Calculations on CrCmPoO6 [P-31c] with HSE06 hybrid DFT yield a calculated electronic band gap of 1.69 eV.
Calculations on Cs3As5O9 [P31m] with HSE06 hybrid DFT yield a calculated electronic band gap of 4.46 eV.
Calculations on perovskite BaZrS3 [Pnma] with GW (G0W0 from r2SCAN) yield a calculated electronic band gap of 2.07 eV. In experiments on it, the band gap is 1.92 eV (single crystal, 295 K, band-to-band photoluminescence).
Calculations on TlAgTe2 [P4/nmm] with HSE06 hybrid DFT yield a calculated electronic band gap of 0.00 eV. When TlAgTe2 (phase not stated) is measured, the band gap is 0.6 eV.